Simulation summary

AM05 gives trigonal LaMgNi2Ga2 intermetallic in P-3m1, #164 (at 3 GPa) an atomic volume of 17.0 Å³/atom. GGA-PBEsol gives rhombohedral calcium lutetium selenide CaLuSe2 in R-3m, #166 an atomic volume of 22.9 Å³/atom. HSE predicts that BaGa4 in I4/mmm has an atomic volume of 22.6 Å³/atom. Experiment gives it a volume of 22.48 Å³/atom (diffraction). GGA-PBEsol gives triclinic Ag3 Cu1 Ge2 S4 Te2 in P1, #1 an atomic volume of 23.2 Å³/atom. HSE predicts that Pt2Au3 in R-3m (+2% biaxial strain in the (0001) plane) has an atomic volume of 16.8 Å³/atom. r²SCAN gives hexagonal O2 S1 Sc2 in P6_3/mmc, #194 an atomic volume of 13.6 Å³/atom. As measured, O2 S1 Sc2 (P63/mmc) has a volume of 13.43 Å³/atom (diffraction). r²SCAN predicts that zinc-blende SrO in F-43m has an atomic volume of 21.8 Å³/atom. In the lab, SrO (Fm-3m) shows a volume of 17.01 Å³/atom (diffraction). rVV10 predicts that triclinic H1 Te1 Tl1 in P-1, #2 has an atomic volume of 29.7 Å³/atom. GFN1-xTB (tight binding) gives monoclinic Si in P2_1/m, #11 (at 6 GPa) an atomic volume of 21.2 Å³/atom. When Si (Fd-3m) at ambient pressure is measured, the volume is 20.02 Å³/atom (300 K, diffraction). rVV10 predicts that Ti2SSe3 in P-1 has an atomic volume of 22.5 Å³/atom. SevenNet-0 (machine-learned potential) predicts that tetragonal tantalum niobium cobalt silicide TaNbCo2Si2 in P-4m2, #115 has an atomic volume of 14.9 Å³/atom. MACE-MPA-0+D3(BJ) (machine-learned potential) predicts that trigonal Cl1 Ir1 S1 in P3m1, #156 has an atomic volume of 21.2 Å³/atom. HSE gives rhombohedral cesium rubidium tin oxide CsRbSn2O3 in R-3m, #166 (-1.6% biaxial strain in the (10-10) plane) an atomic volume of 24.8 Å³/atom. SevenNet-l3i5 (machine-learned potential) gives TaNb2Rh3 in P4/mmm an atomic volume of 16.1 Å³/atom. BEEF-vdW gives orthorhombic ZrPd3Au2 intermetallic in Cmmm, #65 an atomic volume of 17.3 Å³/atom. PET-OMAD-S (machine-learned potential) gives orthorhombic scandium germanide ScGe2 in Cmcm, #63 an atomic volume of 17.7 Å³/atom.